DFT results

Formula & Symmetry & System & Functional & Remark & Result & expt. \\
\hline
K2LiGaH6 & Fm-3m & at 3 GPa & DFT (PBE) & - & volume 11.1 Å³/atom & - \\
ordered Sn0.2Si0.8 & Cm & -1.2% biaxial strain in the (001) plane & DFT (PBEsol) & - & volume 22.2 Å³/atom & - \\
indium vanadium carbide (InVC2) & P3m1 & -2% uniaxial strain along [0001] & DFT (PBE) & doubtful & density of states within about 0.2 eV of the Fermi level 0.292 states/eV per atom & - \\
Sr2AlTaS6 & C2/m & - & MACE-MPA-0 (machine-learned potential) & without LO-TO splitting & highest zone-center phonon frequency 399 cm-1 & - \\
BaS & P63/mmc & +2.4% uniaxial strain along [1-100], other dimensions held & PET-OMat-S (machine-learned potential) & - & lowest optical phonon at the zone centre (negative if imaginary) 38.21 cm⁻¹ & - \\
ordered HfSSe0.5Te0.5 & - & 2D sheet & r2SCAN meta-GGA & - & ionization energy 5.20 eV & - \\
MoSSe & Cm & +1.5% biaxial strain in the (100) plane & SevenNet-l3i5+D3(BJ) (machine-learned potential) & - & volume 19.1 Å³/atom & - \\
AlPO4 & I-4 & -1% biaxial strain in the (001) plane & r2SCAN meta-GGA & without LO-TO splitting & highest zone-center phonon frequency 1112 cm-1 & - \\
strontium tin titanium oxide (Sr2SnTiO6) & P4/mmm & - & DFT (PBEsol) & - & formation energy -2.76 eV/atom & - \\
Ta2V3CN4 & P3m1 & - & DFT (PBEsol) & - & density of states within about 0.2 eV of the Fermi level 0.366 states/eV per atom & - \\
gallium scandium oxide (GaSc3O6) & R3 & +2% biaxial strain in the (0001) plane & r2SCAN meta-GGA & - & hole mass (harmonic mean over directions) 1.191 m_e; energy relative to the unstrained cell 10.39 meV/atom; mean in-plane stress, positive in tension 7.530 GPa & - \\
tin zinc oxide (SnZnO2) & P4mm & - & SCAN & - & mean electron effective mass 0.53 m_e & - \\
platinum palladium silicide (PtPdSi2) & P21/m & - & SCAN & - & density of states within about 0.2 eV of the Fermi level 0.224 states/eV per atom & - \\
SiO2 & Pna21 & +3.6% uniaxial strain along [001], other dimensions held & PBE+D3(BJ) & - & calculated smallest direct gap 5.620 eV & unstrained SiO2 (P42/mnm): optical gap 8.75 eV (single crystal, 290 K, optical absorption threshold) \\
ruthenium nickel germanide (RuNiGe2) & Pmc21 & +2.4% biaxial strain in the (001) plane & vdW-DF-cx & - & density of states within about 0.2 eV of the Fermi level 0.268 states/eV per atom & - \\
BP & Fm-3m & - & GFN1-xTB (tight binding) & - & shear modulus (Hill average) 102.9 GPa; Young's modulus (Hill average) 256.2 GPa; elastic constant C11 371.7 GPa; elastic constant C12 65.35 GPa; elastic constant C44 78.44 GPa & BP (F-43m): shear modulus 136 GPa, Young's modulus 362 GPa (polycrystal, nanoindentation) \\
ordered Hg0.5Zn0.5S0.75Se0.25 & P3m1 & - & r2SCAN meta-GGA & doubtful: so small a gap may close between the k-points & calculated band gap 0.04 eV & - \\
ordered Ga0.2Al0.8P & Imm2 & - & DFT-LDA & - & bulk modulus 90 GPa & - \\
cubic perovskite SrCoO3 & Pm-3m & - & DFT (PBEsol) & - & density of states within about 0.2 eV of the Fermi level 0.672 states/eV per atom; spin polarisation near the Fermi level -75.26 %; largest spin moment on one atom 1.783 μB & ordered moment 2.5 μB (cubic perovskite, single crystal, for Co, high-pressure synthesis) \\
Pb2ZrSnO6 & Pmm2 & - & r2SCAN meta-GGA & - & calculated band gap 2.80 eV & - \\
barium zirconium oxide (BaZr3O6) & R32 & - & SevenNet-l3i5 (machine-learned potential) & doubtful: it relaxed to a cell whose proportions differ from the given one's by over 8% & lowest optical phonon at the zone centre (negative if imaginary) -178.2 cm⁻¹ & - \\
ordered CdS0.5Te0.5 & P3m1 & - & MACE-MPA-0 (machine-learned potential) & - & lowest optical phonon at the zone centre (negative if imaginary) 35.79 cm⁻¹ & - \\
Li6SbBi & R-3m & - & DFT (PBE) & - & volume 18.4 Å³/atom & - \\
MnSe & P63/mmc & +1% uniaxial strain along [0001] & DFT (PBEsol) & - & lattice constant a 3.668 Å; lattice constant c 6.107 Å; density 6.249 g/cm³; mean distance to the nearest neighbour 2.611 Å; shortest distance from Se to its first shell of neighbours 2.611 Å; longest distance from Se to its first shell of neighbours 2.611 Å & unstrained MnSe (NiAs type, P63/mmc): a = 3.87, c = 6.3 Å (powder, 4.2 K, neutron diffraction); unstrained MnSe (cubic, Fm-3m): density 5.45 g/cm³ (298 K) \\
molybdenum zirconium carbide (MoZrC2) & P3m1 & - & DFT-LDA & doubtful: it includes the strain energy of another functional's geometry & formation energy 0.00 eV/atom & - \\
CeRhZn2In3 & P-4m2 & - & DFT (PBEsol) & - & calculated band gap 0.00 eV & - \\
MgGeN2 & P3m1 & - & HSE06 hybrid DFT & - & calculated smallest direct gap 1.269 eV & MgGeN2 (Pna21): band gap 4.28 eV (film, optical transmittance) \\
SrPbGe2O6 & P4/mmm & - & DFT (PBEsol) & without LO-TO splitting & highest zone-center phonon frequency 677 cm-1 & - \\
ordered In0.125Ga0.625Al0.25N & I-4m2 & - & HSE06@PBE & - & calculated band gap 2.97 eV & - \\
magnesium cadmium zinc oxide (Mg2CdZn3O6) & P3m1 & +2% biaxial strain in the (11-20) plane & rSCAN & - & mean electron effective mass 0.25 m_e & - \\
zirconium molybdenum oxide (ZrMoO5) & Pm & -0.5% biaxial strain in the (010) plane & revPBE & doubtful: the k-points may have missed a band edge, or a crossing of bands & mean electron effective mass 0.81 m_e & - \\
lead tin cadmium sulfide (PbSnCdS3) & I4mm & - & DFT (PBEsol) & - & volume 23.4 Å³/atom & - \\